Na3CrF6 (P21/c): calculated and measured properties

### Volume
| source | value | notes |
|---|---|---|
| PBE+U | 13.01 Å³/atom | calculated |
| r2SCAN+U | 12.14 Å³/atom | calculated |
| GGA-PBE | 12.92 Å³/atom | calculated |
| r²SCAN | 12.12 Å³/atom | calculated |
| HSE | 12.47 Å³/atom | calculated |
| r2SCAN+rVV10 | 11.91 Å³/atom | calculated |
| measured | 12.39 Å³/atom | diffraction |